AuGa2 (Fm-3m); GGA-PBE; elastic constant C44 22.83 GPa; Poisson's ratio (Hill average) 0.391; longitudinal speed of sound in a polycrystal 3.155 km/s; transverse speed of sound in a polycrystal 1.336 km/s; elastic Debye temperature 166.2 K; vs experimental value: Debye temperature = 192 K (CaF2 type, calorimetric, from 1.4-4.2 K heat capacity, low-temperature calorimetry)
cubic LiPdGa₂ (Fm3̄m, cubic); GGA-PBEsol; elastic constant C44 70.72 GPa; Poisson's ratio (Hill average) 0.349
niccolite (NiAs), external pressure of 8 GPa; PET-OMAD-S (machine-learned potential); elastic constant C44 69.25 GPa; Poisson's ratio (Hill average) 0.375; longitudinal speed of sound in a polycrystal 5.421 km/s; transverse speed of sound in a polycrystal 2.427 km/s; elastic Debye temperature 344.2 K
VZn3 (Pm-3m), at 2 GPa; GGA-PBEsol; elastic constant C44 103.8 GPa; Poisson's ratio (Hill average) 0.269; longitudinal speed of sound in a polycrystal 5.654 km/s; transverse speed of sound in a polycrystal 3.176 km/s; elastic Debye temperature 445.7 K
trigonal Ga₂InP₃ (P3m1, trigonal); PET-OMAD-S (machine-learned potential); elastic constant C44 31.64 GPa; Poisson's ratio (Hill average) 0.283; Vickers hardness (empirical estimate) 5.510 GPa; longitudinal speed of sound in a polycrystal 5.235 km/s; transverse speed of sound in a polycrystal 2.881 km/s; elastic Debye temperature 341.9 K
Al2PN (R3m); PET-OMAD-S (machine-learned potential); elastic constant C44 42.10 GPa; Poisson's ratio (Hill average) 0.317; Vickers hardness (empirical estimate) 7.243 GPa; longitudinal speed of sound in a polycrystal 8.069 km/s; transverse speed of sound in a polycrystal 4.177 km/s; elastic Debye temperature 565.2 K
rhombohedral Sb (R-3m), at 0.5 GPa; GGA-PBEsol; elastic constant C44 43.75 GPa; Poisson's ratio (Hill average) 0.243; longitudinal speed of sound in a polycrystal 3.554 km/s; transverse speed of sound in a polycrystal 2.070 km/s; elastic Debye temperature 221.4 K; vs experimental value: Sb (R-3m) at ambient pressure: C44 = 39.3 GPa (single crystal, 295 K); Sb (rhombohedral, R-3m) at ambient pressure: Poisson's ratio = 0.33 (polycrystal, derived from measured elastic moduli), longitudinal speed of sound = 3140 m/s (293 K), Debye temperature = 211 K; Sb (α-As type, R-3m) at ambient pressure: transverse speed of sound = 1800 m/s
tetragonal TiMo₂ (I4/mmm, tetragonal); PET-MAD-S 1.6 (machine-learned potential); elastic constant C44 63.31 GPa; Poisson's ratio (Hill average) 0.303; longitudinal speed of sound in a polycrystal 5.588 km/s; transverse speed of sound in a polycrystal 2.972 km/s; elastic Debye temperature 392.6 K
ZnTe, external pressure of 1 GPa; GGA-PBEsol; elastic constant C44 32.70 GPa; Poisson's ratio (Hill average) 0.312; longitudinal speed of sound in a polycrystal 3.901 km/s; transverse speed of sound in a polycrystal 2.037 km/s; elastic Debye temperature 225.1 K; vs experimental value: ZnTe (F-43m) at ambient pressure: Poisson's ratio = 0.3, longitudinal speed of sound = 3.8 km/s (298 K); ZnTe (cubic, F-43m) at ambient pressure: C44 = 31.15 GPa (single crystal, 298 K, constant E), Debye temperature = 225 K (single crystal)
B2 CoGa (Pm3̄m, cubic); GGA-PBEsol; elastic constant C44 123.9 GPa; Poisson's ratio (Hill average) 0.335; longitudinal speed of sound in a polycrystal 5.712 km/s; transverse speed of sound in a polycrystal 2.845 km/s; elastic Debye temperature 422.0 K
Ti2YN (P63/mmc); PET-OMat-S (machine-learned potential); elastic constant C44 19.79 GPa; Poisson's ratio (Hill average) 0.330; longitudinal speed of sound in a polycrystal 5.088 km/s; transverse speed of sound in a polycrystal 2.562 km/s; elastic Debye temperature 334.5 K
trigonal NiCuRu (P3m1, trigonal); PET-OMat-S (machine-learned potential); elastic constant C44 76.63 GPa; Poisson's ratio (Hill average) 0.299; longitudinal speed of sound in a polycrystal 5.659 km/s; transverse speed of sound in a polycrystal 3.031 km/s; elastic Debye temperature 436.1 K
tetragonal AgGaTe₂ (I4̄2d, tetragonal); PET-OMAD-S (machine-learned potential); elastic constant C44 23.33 GPa; Poisson's ratio (Hill average) 0.333; longitudinal speed of sound in a polycrystal 3.398 km/s; transverse speed of sound in a polycrystal 1.702 km/s; elastic Debye temperature 182.9 K; vs experimental value: longitudinal speed of sound = 2.99 km/s, Debye temperature = 182 K (calorimetric, low-temperature heat capacity)
tetragonal HfSnTiN₃ (I4mm, tetragonal); PET-OMat-S (machine-learned potential); elastic constant C44 67.05 GPa; Poisson's ratio (Hill average) 0.245; longitudinal speed of sound in a polycrystal 5.508 km/s; transverse speed of sound in a polycrystal 3.200 km/s; elastic Debye temperature 462.3 K
HfNiGe (F-43m); WC; elastic constant C44 91.60 GPa; Poisson's ratio (Hill average) 0.264; longitudinal speed of sound in a polycrystal 5.128 km/s; transverse speed of sound in a polycrystal 2.905 km/s; elastic Debye temperature 379.4 K
tetragonal TiWC (I4̄m2, tetragonal); PET-OMAD-S (machine-learned potential); elastic constant C44 80.30 GPa; Poisson's ratio (Hill average) 0.311; longitudinal speed of sound in a polycrystal 5.525 km/s; transverse speed of sound in a polycrystal 2.891 km/s; elastic Debye temperature 414.1 K